| Formula | Symmetry | Case | Method | Remark | Result | experimental value |
|---|---|---|---|---|---|---|
| GaAlBi<sub>2</sub> | Pmm2, #25 | biaxially strained by +1.5% in the (001) plane | r2SCAN | - | distance from gallium to the furthest atom in its first coordination sphere 2.769 angstrom; (001) out-of-plane strain -1.460 % | - |
| MnCo<sub>2</sub>Ni<sub>5</sub> | Cmmm, #65 | - | PBEsol | - | atomic volume 10.6 Å^3/atom | - |
| FeCuAl | P4/nmm, #129 | ferromagnetic alignment | HSE06 | - | magnetic moment per atom 0.82 μB per atom | - |
| Hf3ScGe4Sb4 | P-1 | - | r2SCAN | - | formation energy per atom -0.53 eV per atom | - |
| HfTa4Mo | Amm2 | on the lattice of Ta4NbMo | r2SCAN | - | theoretical VBM–CBM gap 0.00 eV | - |
| orthorhombic barium disilicide | Pnma, #62 | - | r2SCAN | - | atomic volume 29.5 Å^3/atom | volume 29.03 Å³/atom (diffraction) |
| NbIr2 | C2/m | - | BEEF-vdW | - | atomic volume 15.7 Å^3/atom | - |
| CoNi<sub>3</sub>Si<sub>4</sub> | R3, #146 | biaxially strained by +3% in the (11-20) plane, cell otherwise fixed | MACE-MPA-0 (machine-learned potential) | - | strain energy per atom 24.94 meV/atom; avg. in-plane stress (+ = tension) 11.06 GPa | - |
| FePt<sub>5</sub> | C2/m, #12 | - | r2SCAN | - | magnetic moment per atom 0.83 μB per atom | - |
| Ag3GeS4 | Pmn21 | - | LDA | - | electronic density of states near the Fermi level (within about 0.4 eV) 0.592 states/eV per atom | - |
| Rb<sub>2</sub>Cu<sub>2</sub>TiS<sub>4</sub> | P4<sub>2</sub>/mcm, #132 | - | r2SCAN | - | atomic volume 23.1 Å^3/atom | volume 22.95 Å³/atom (153 K, diffraction) |
| FeCoPtPd | Pmmm, #47 | - | LDA | - | orbital magnetic moment of the most magnetic element 0.092 μB | - |
| FeZn<sub>5</sub>Cd | Ama2, #40 | - | PBEsol | - | magnetic moment per atom 0.15 μB per atom | - |
| rhombohedral sulfur | - | biaxially strained by +0.75% in the (0001) plane | rev-vdW-DF2 | - | theoretical lowest direct bandgap 1.844 eV | - |
| C<sub>18</sub>H<sub>12</sub>CuS<sub>12</sub> | P-1, #2 | biaxially strained by -0.75% in the (010) plane | r2SCAN+D3(BJ) | - | atomic volume 12.3 Å^3/atom | unstrained C18H12CuS12 (P-1): volume 12.90 Å³/atom (293 K, diffraction) |
| C<sub>4</sub>H<sub>6</sub>N<sub>2</sub>Se<sub>3</sub> | P2<sub>1</sub>/c, #14 | - | rVV10 | doubtful: two programs disagree under rVV10 | conduction-band effective mass 2.70 m₀ | - |
| CaLaMn<sub>4</sub>Ge<sub>4</sub> | P4/mmm, #123 | - | PBEsol+DMFT | - | highest long-lived on-site d-electron moment in the paramagnetic (PM) phase 2.379 μB; largest instantaneous d-shell moment m<sub>inst</sub> 2.893 μB | - |
| Ti<sub>2</sub>ZnGa<sub>3</sub> | Cmmm, #65 | -0.5% axial strain in the [100] direction | LDA | - | electronic density of states near the Fermi level (within about 0.2 eV) 0.457 states/eV per atom | - |
| RbCuC2 | P4/mmm | - | r2SCAN | - | strong-absorption onset (α = 10 μm⁻¹) 2.266 eV; reflectance at 589 nm 19.43 %; refractive index n (λ = 589 nm) 2.564; absorption index k at 589 nm 0.167; refractive index n (λ = 193 nm) 1.528; absorption index k at 193 nm 0.348 | - |
| Mo<sub>3</sub>VSe<sub>3</sub>Te<sub>5</sub> | P3m1, #156 | - | BEEF-vdW | doubtful: it includes the strain energy of another functional's geometry | formation energy per atom -0.37 eV per atom | - |
| Sc<sub>2</sub>ZnAl | P4/mmm, #123 | - | MACE-MPA-0 (machine-learned potential) | without LO-TO splitting | highest Γ-point phonon frequency 264 cm⁻¹ | - |
| UBC | Cmcm | +2.4% biaxial strain in the (001) plane, other dimensions held | PET-OMat-S (machine-learned potential) | - | strain energy per atom 19.64 meV/atom; avg. in-plane stress (+ = tension) 10.44 GPa | - |
| Ag<sub>3</sub>NbSeTe<sub>3</sub> | R3m, #160 | - | MACE-MPA-0+D3(BJ) (machine-learned potential) | - | formation energy per atom -0.18 eV per atom | - |
| C<sub>4</sub>H<sub>6</sub>Cl<sub>10</sub>Si<sub>4</sub> | P-1, #2 | - | rVV10 | without LO-TO splitting | highest Γ-point phonon frequency 2987 cm⁻¹ | - |